Simulation summary

With HSE06, corrected for spin-orbit coupling, we obtain for cubic BSb (boron antimonide) (space group F-43m, No. 216) a theoretical direct gap E<sub>g</sub>^dir of 3.14 eV.

With r2SCAN, corrected for spin-orbit coupling, we obtain for orthorhombic BiSeI (bismuth selenoiodide) (space group Pnma, No. 62) a theoretical direct gap E<sub>g</sub>^dir of 1.16 eV. Measurements on BiSeI (Pnma) find a smallest direct gap of 1.39 eV (film, room-temperature photoluminescence peak).

Calculations on orthorhombic In1 Na1 O6 Te2 (space group Pbca, No. 61) with MS2 yield a theoretical direct gap E<sub>g</sub>^dir of 3.20 eV.

With CAM-B3LYP, we obtain for cristobalite-type boron phosphate (space group I-4, No. 82) (on the r2SCAN structure) a theoretical direct gap E<sub>g</sub>^dir of 13.03 eV.